Computed values

crystal & space group & system & functional & result & experiment \\
\hline
In3B2N5 & R3m, rhombohedral & - & PBE & frequency of the lowest Γ-point optical mode (negative values denote imaginary frequencies) -199.1 1/cm & - \\
HfO2 & P4_2/nmc, tetragonal & - & PBEsol & frequency of the lowest Γ-point optical mode (negative values denote imaginary frequencies) 101.2 1/cm; ε_∞ (isotropic average) 5.030; directionally averaged long-wavelength refractive index 2.243; optical birefringence (extraordinary minus ordinary) -0.094 & HfO2 (phase not stated): electronic permittivity = 4 (refractive index squared), refractive index = 1.95 (infrared) \\
beta-Co & - & - & r2SCAN & average volume per atom 10.9 Å³ per atom & volume = 11.13 Å³/atom (291 K, diffraction) \\
Sn3Ge4SeTe6 & Cm & -3% biaxial strain in the (001) plane, other dimensions held & HSE06 & theoretical bandgap 0.22 eV & - \\
W3MoS8 & Pmm2, orthorhombic & (010) plane strained biaxially by +0.8% & rev-vdW-DF2 & reciprocal of the direction-averaged inverse hole effective mass 0.618 mₑ & - \\
TiSiO4 & P-3m1, trigonal & - & PBE & average volume per atom 20.6 Å³ per atom & - \\
Co2Ni2As3P & Pmm2, orthorhombic & at a pressure of 20 GPa & PBEsol & cell parameter a 3.417 Å; lattice constant b 4.778 Å; unit-cell edge length c 5.869 Å; ρ_calc 8.507 g cm⁻³; mean distance to the closest neighbouring atom 2.263 Å; d_min(Ni–first shell) 2.277 Å & - \\
wurtzite InP & P6_3mc, hexagonal & - & PBEsol & B_0 67 GPa & InP (zincblende, F-43m): bulk modulus = 72.3 GPa (300 K, derived from measured elastic stiffnesses) \\